formula	symmetry	system	expt.	functional	remark	V/N [Å3/atom]
W4Mo3	Fmmm, no. 69	(001) plane strained biaxially by -0.5%	-	PBEsol	-	15.5
Mg4HfSiO8	C2/m	-	-	PET-OMAD-S (machine-learned potential)	-	10.7
ordered Ta0.25Nb0.75Se2	P2/m, no. 10	(100) plane strained biaxially by +1.5%	-	PBEsol	-	21.7
WTi3Si4	Pmm2, no. 25	-	-	PET-MAD-S 1.6 (machine-learned potential)	-	14.6
bct tin	I4/mmm, no. 139	uniaxially strained by -1.2% along [100]	unstrained Sn (I4/mmm): volume = 29.51 Å³/atom (diffraction)	MACE-MPA-0 (machine-learned potential)	-	27.5
WHfSi2O8	Imm2, no. 44	(001) plane strained biaxially by +2%	-	PET-OMat-S (machine-learned potential)	-	10.6
ordered HgS0.5Se0.5	R-3m, no. 166	-	-	LDA	-	21.1
rock-salt SrTe	Fm-3m	-	-	rSCAN	-	37.6
α-Ti	P63/mmc	-	volume = 17.66 Å³/atom (diffraction)	PBEsol	-	16.7
anatase TiO2	I41/amd	at 4 GPa	TiO2 (I41/amd) at ambient pressure: volume = 11.37 Å³/atom (298 K, diffraction)	PBE	-	11.4
ordered Mg0.5Zn0.5O	Cm, no. 8	Cm configuration, 50% heteroatomic pairs	-	rigid-ion Morse (force field)	-	11.8
GaAlO3	R-3, no. 148	-	-	MACE-MPA-0+D3(BJ) (machine-learned potential)	-	9.2
Al4AsN3	P-43m, no. 215	-	-	SevenNet-0 (machine-learned potential)	-	13.5
Mg2CdZn3O6	Pmmm, no. 47	-	-	r²SCAN	-	10.3
orthorhombic dinickel germanide	-	(010) plane strained biaxially by +1.5%	-	CHGNet 0.3.0 (machine-learned potential)	-	12.0
Pb2ZrSnO6	R3m, no. 160	(0001) plane strained biaxially by +1.6%	-	MACE-MPA-0 (machine-learned potential)	-	15.1
MgSiN2 (magnesium silicon nitride)	P3m1, no. 156	-	-	PBEsol	-	10.9
SrTi2SnS6	P4/mmm, no. 123	-	-	MACE-MPA-0 (machine-learned potential)	-	21.5
YLaAl2O6	P-3m1, no. 164	-	-	SevenNet-l3i5 (machine-learned potential)	-	12.9
InGaZnO4 (IGZO)	R3m, no. 160	uniaxially strained by -1% along [0001]	-	PET-OMat-S (machine-learned potential)	-	12.1
Pb2HfTiO6	P4/mmm	started as P4/mmm	-	r²SCAN	-	13.1
L12 MnZn3	Pm-3m, no. 221	-	volume = 14.38 Å³/atom (diffraction)	PBE	not the ground state	13.8
Ta2NbN3	R32, no. 155	-	-	r²SCAN	-	10.8
AgNa3O2	R-3m, no. 166	-	AgNa3O2 (Ibam): volume = 14.74 Å³/atom (diffraction)	AM05	-	19.8
WTaAg2	Imm2, no. 44	P = 12 GPa	-	SevenNet-0 (machine-learned potential)	doubtful: it relaxed to a cell whose proportions differ from the given one's by over 8%	16.2
rhombohedral antimony	-	uniaxially strained by +1.5% along [11-20]	unstrained Sb (R-3m): volume = 29.99 Å³/atom (78 K, diffraction)	r²SCAN	-	31.7
ordered InP0.5As0.5	R-3m, no. 166	-	-	PW91	-	23.0
ordered Sn0.2Si0.8C	P3m1, no. 156	(0001) plane strained biaxially by -3.6%	-	GFN1-xTB (tight binding)	-	11.0
Pb2TiNbO6	P4/mmm, no. 123	P = 10 GPa	-	rev-vdW-DF2	-	12.5
Tl6VNbO8	Amm2, no. 38	(001) plane strained biaxially by +1.6%	-	PET-OMAD-S (machine-learned potential)	-	19.8
Cu3Al5	Pm	+1% uniaxial strain along [100]	-	MACE-MPA-0 (machine-learned potential)	-	14.3
ordered ZnS0.5Se0.5	R3m, no. 160	-	-	PW91	-	22.2